Simulation summary

CdO [Fm-3m] by DFT (LDA) → average volume per atom 12.4 A^3/atom; vs experiment: volume 12.95 Å³/atom (diffraction)
sillenite-type Bi12SiO20 by r²SCAN0 → average volume per atom 15.6 A^3/atom; vs experiment: volume 15.63 Å³/atom (diffraction)
hcp Y by B3LYP → average volume per atom 34.2 A^3/atom; vs experiment: volume 33.01 Å³/atom (diffraction)
α-Na2B4O7 by rev-vdW-DF2 → average volume per atom 11.3 A^3/atom; vs experiment: volume 10.13 Å³/atom (diffraction)
Ba3Gd2P4S16 [Pbcn] by r²SCAN0 → average volume per atom 25.6 A^3/atom; vs experiment: volume 24.87 Å³/atom (293 K, diffraction)
DyNiSb [F-43m] by optB88-vdW → average volume per atom 21.2 A^3/atom; vs experiment: volume 20.92 Å³/atom (diffraction)
lacunar spinel GaV4Se8 [F-43m] by vdW-DF2 → average volume per atom 22.8 A^3/atom; vs experiment: volume 20.02 Å³/atom (diffraction)
L12 Fe3Pt by DFT-r2SCAN → average volume per atom 13.1 A^3/atom; vs experiment: volume 14.49 Å³/atom (diffraction)
Cs2Cd3Te4 [Ibam] by PBE0 → average volume per atom 39.8 A^3/atom; vs experiment: volume 37.08 Å³/atom (diffraction)
C15 ErPt2 by BLYP → average volume per atom 19.7 A^3/atom; vs experiment: volume 18.11 Å³/atom (diffraction)
KInSe2 [C2/c] by optB88-vdW → average volume per atom 32.0 A^3/atom; vs experiment: volume 31.17 Å³/atom (diffraction)
chalcopyrite CuGaS2 [I-42d] by BEEF-vdW → average volume per atom 19.6 A^3/atom; vs experiment: volume 18.75 Å³/atom (diffraction)
EuSe2 [I4/mcm] by BLYP → average volume per atom 28.2 A^3/atom
fluorite TbO2 [Fm-3m], 4f electrons treated as valence by r²SCAN0 → average volume per atom 11.7 A^3/atom; vs experiment: volume 11.85 Å³/atom (diffraction)
Re3B [Cmcm] by optB86b-vdW → average volume per atom 12.4 A^3/atom; vs experiment: volume 12.21 Å³/atom (diffraction)
kalininite (ZnCr2S4) by PBE0 → average volume per atom 17.9 A^3/atom; vs experiment: volume 17.72 Å³/atom (diffraction)
α-PbAlO(BO3) by BEEF-vdW → average volume per atom 12.1 A^3/atom; vs experiment: volume 11.33 Å³/atom (diffraction)
Cs2MgGe3Se8 [P2_12_12_1] by BEEF-vdW → average volume per atom 35.1 A^3/atom; vs experiment: volume 30.95 Å³/atom (293 K, diffraction)
AsSeI [P2_1/c] by DFT-PBE → average volume per atom 34.9 A^3/atom; vs experiment: volume 30.09 Å³/atom (diffraction)
VOCl [Pmmn] by DFT-r2SCAN → average volume per atom 16.9 A^3/atom; vs experiment: volume 16.44 Å³/atom (diffraction)
ErPO4 [I4_1/amd] by DFT-PBEsol → average volume per atom 11.6 A^3/atom; vs experiment: volume 11.73 Å³/atom (diffraction)
orthorhombic Ag2CrO4 by r²SCAN0 → average volume per atom 13.9 A^3/atom; vs experiment: volume 13.99 Å³/atom (diffraction)
Ba2GaSe4 [P2_1/c] by DFT-PBEsol → average volume per atom 29.6 A^3/atom
zinc-blende InAs [F-43m] by DFT-PBE → average volume per atom 29.6 A^3/atom; vs experiment: volume 27.79 Å³/atom (diffraction)
chalcopyrite LiGaTe2 [I-42d] by r²SCAN+D4 → average volume per atom 29.6 A^3/atom
cubic BaTiO3 [Pm-3m] by MS2 → average volume per atom 12.7 A^3/atom; vs experiment: volume 13.61 Å³/atom (diffraction)
brannerite-type MgV2O6 [C2/m] by PBE0 (remark: it relaxed far from the starting structure) → average volume per atom 13.2 A^3/atom; vs experiment: volume 11.28 Å³/atom (diffraction)
β-PbO2 [P4_2/mnm] by LAK → average volume per atom 14.6 A^3/atom; vs experiment: volume 13.87 Å³/atom (diffraction)
cubic ZrO2 [Fm-3m] by vdW-DF3-opt2 → average volume per atom 11.0 A^3/atom; vs experiment: volume 10.99 Å³/atom (diffraction)
sphalerite (ZnS) by RPBE → average volume per atom 20.9 A^3/atom; vs experiment: volume 20.51 Å³/atom (diffraction)
rock salt CsF [Fm-3m] by revTPSS → average volume per atom 27.9 A^3/atom; vs experiment: volume 27.11 Å³/atom (diffraction)
InAlP2 [I-42d] by AM05 → average volume per atom 22.8 A^3/atom